CoGe<sub>2</sub> (Fm-3m) by r2SCAN+rVV10 => mean atomic volume 14.5 Å³/atom
SnZnSSe (P3m1) by r2SCAN+rVV10 => mean atomic volume 25.6 Å³/atom
InSbO2 (R-3m) by DFT-PBEsol => mean atomic volume 15.9 Å³/atom
ZnAl<sub>5</sub> (P2/m) by r2SCAN+D3(BJ)-ATM => mean atomic volume 15.5 Å³/atom
LaLiIn<sub>5</sub> (P4/mmm) by MACE-MPA-0 (machine-learned potential) => mean atomic volume 25.7 Å³/atom
MgGeSb<sub>2</sub> (P3m1) by DFT-r2SCAN => mean atomic volume 32.0 Å³/atom
rutile MgF2 (P42/mnm) by PBE0 => mean atomic volume 11.0 Å³/atom [expt.: volume 10.73 Å³/atom (diffraction)]
Rb4InGa5 (Imm2) by DFT-PBEsol => mean atomic volume 30.5 Å³/atom
TlNbOBr4 (C2) by r2SCAN+rVV10 => mean atomic volume 27.0 Å³/atom
TaNb<sub>7</sub>N<sub>8</sub> (P-6m2) by PET-OMat-S (machine-learned potential) => mean atomic volume 10.9 Å³/atom
PtCu<sub>3</sub> (Fmmm) by DFT-r2SCAN => mean atomic volume 12.5 Å³/atom
Rh<sub>2</sub>Au<sub>3</sub>Zn<sub>4</sub> (P-3m1) by DFT-r2SCAN => mean atomic volume 14.7 Å³/atom
InSiS<sub>3</sub> (P-31m) by rev-vdW-DF2 => mean atomic volume 21.9 Å³/atom
LiNbOsSn (F-43m) by DFT-r2SCAN => mean atomic volume 15.9 Å³/atom
Sc<sub>4</sub>AsSeS<sub>2</sub> (Cmmm) by PET-OMAD-S (machine-learned potential) => mean atomic volume 18.4 Å³/atom
Ba3RaF8 (Pm-3m) by r2SCAN+D3(BJ) => mean atomic volume 20.1 Å³/atom
BaSr<sub>2</sub>Te<sub>2</sub>S (C2/c) by HSE12s => mean atomic volume 36.1 Å³/atom
TaNO (I41md) by SevenNet-l3i5 (machine-learned potential) => mean atomic volume 13.3 Å³/atom [expt.: TaNO (P21/c): volume 10.66 Å³/atom (diffraction)]
FePdNi<sub>4</sub> (C2/m) by EAM (force field) => mean atomic volume 11.8 Å³/atom
Ta<sub>2</sub>WMn (Pmma) by DFT-r2SCAN => mean atomic volume 15.6 Å³/atom
Hf<sub>4</sub>Cu<sub>4</sub>Ge<sub>2</sub>Si<sub>2</sub>BiSb<sub>3</sub> (Fmm2) by PET-OMat-S (machine-learned potential) => mean atomic volume 18.7 Å³/atom
K2Mg2AsSb (P4mm) by r2SCAN+SOC => mean atomic volume 29.3 Å³/atom
Sc<sub>3</sub>Ru<sub>2</sub>Co (P4/mmm) by DFT-PBEsol => mean atomic volume 15.4 Å³/atom
Ba<sub>8</sub>Zn<sub>3</sub>HgO<sub>12</sub> (P1) by DFT-r2SCAN => mean atomic volume 17.9 Å³/atom
Ba<sub>4</sub>P<sub>2</sub>O (Cmce) by DFT-HSE06 => mean atomic volume 31.7 Å³/atom
InGa<sub>3</sub>AlP<sub>3</sub>As<sub>2</sub> (C222) by GFN1-xTB (tight binding) => mean atomic volume 23.0 Å³/atom
In<sub>4</sub>PAsBi<sub>2</sub> (Amm2) by DFT-r2SCAN => mean atomic volume 32.4 Å³/atom
InAlP<sub>2</sub> (Cm) by r2SCAN+rVV10 => mean atomic volume 22.8 Å³/atom
Ni<sub>2</sub>GaS<sub>3</sub> (Cc) by MACE-MPA-0 (machine-learned potential) => mean atomic volume 17.6 Å³/atom
Cs<sub>2</sub>CdSnTe<sub>4</sub> (I-42m) by DFT-r2SCAN => mean atomic volume 40.6 Å³/atom
orthorhombic V<sub>2</sub>O<sub>5</sub> (Pmmn) by r2SCAN+rVV10 (remark: doubtful: it relaxed to a cell whose proportions differ from the given one's by over 8%) => mean atomic volume 12.3 Å³/atom [expt.: volume 12.91 Å³/atom (diffraction)]
Hf<sub>2</sub>MoPtSi<sub>2</sub> (Pmn2<sub>1</sub>) by r2SCAN+rVV10 => mean atomic volume 16.2 Å³/atom